Simulation summary

* ordered HgS0.5Se0.5 (P3m1), +1% uniaxial strain along [0001]: GGA-PBEsol (remark: without LO-TO splitting) highest phonon wavenumber at q = 0 (without LO–TO splitting) 242 cm-1
* MoNb5N6 (P-6m2): PET-OMat-S (machine-learned potential) (remark: without LO-TO splitting) highest phonon wavenumber at q = 0 (without LO–TO splitting) 642 cm-1
* zinc blende indium mononitride, +3% uniaxial strain along [110]: PET-OMat-S (machine-learned potential) (remark: without LO-TO splitting) highest phonon wavenumber at q = 0 (without LO–TO splitting) 433 cm-1 [experiment: InN (F-43m): highest zone-centre phonon = 457 cm⁻¹ (film, Raman scattering)]
* YInAl2As4 (P4/mmm): PET-OMAD-S (machine-learned potential) (remark: without LO-TO splitting) highest phonon wavenumber at q = 0 (without LO–TO splitting) 233 cm-1
* magnesium hafnate (R3c): GGA-PBEsol (remark: without LO-TO splitting) highest phonon wavenumber at q = 0 (without LO–TO splitting) 760 cm-1
* L12 Ni3Pt (Pm-3m): vdW-DF2 (remark: without LO-TO splitting) highest phonon wavenumber at q = 0 (without LO–TO splitting) 216 cm-1
* tungsten(IV) sulfide, two-dimensional structure: Stillinger-Weber (force field) (remark: without LO-TO splitting) highest phonon wavenumber at q = 0 (without LO–TO splitting) 486 cm-1
* Pt10PbSnSi2 (Pmmm): PET-OMAD-S (machine-learned potential) (remark: without LO-TO splitting) highest phonon wavenumber at q = 0 (without LO–TO splitting) 367 cm-1
* NiPdSi2 (Pmn21): MACE-MPA-0 (machine-learned potential) (remark: without LO-TO splitting) highest phonon wavenumber at q = 0 (without LO–TO splitting) 380 cm-1
* CdHgTe2 (P-4m2), +1% uniaxial strain along [100]: Stillinger-Weber (force field) (remark: without LO-TO splitting) highest phonon wavenumber at q = 0 (without LO–TO splitting) 193 cm-1
* silicon dicarbide (P-3m1), +0.5% biaxial strain in the (0001) plane: PET-OMAD-S (machine-learned potential) (remark: without LO-TO splitting) highest phonon wavenumber at q = 0 (without LO–TO splitting) 1146 cm-1
* Ga2AlP2As (P3m1): GGA-PBE (remark: without LO-TO splitting) highest phonon wavenumber at q = 0 (without LO–TO splitting) 419 cm-1
* In4GaP2Sb3 (R3m): PBE+D3(BJ) (remark: without LO-TO splitting) highest phonon wavenumber at q = 0 (without LO–TO splitting) 331 cm-1
* rock-salt SrO (Fm-3m), at 20 GPa: PBE+D3 (remark: doubtful; without LO-TO splitting) highest phonon wavenumber at q = 0 (without LO–TO splitting) 294 cm-1 [experiment: SrO (Fm-3m) at ambient pressure: highest zone-centre phonon = 224.2 cm⁻¹ (TO mode)]
* GdTaO4 (P2/c): CHGNet 0.3.0 (machine-learned potential) (remark: without LO-TO splitting) highest phonon wavenumber at q = 0 (without LO–TO splitting) 772 cm-1
* cubic zirconium(IV) carbide: MACE-MPA-0 (machine-learned potential) (remark: without LO-TO splitting) highest phonon wavenumber at q = 0 (without LO–TO splitting) 359 cm-1 [experiment: zone-centre TO phonon = 13 THz (zone-centre optical mode, TO and LO not distinguished)]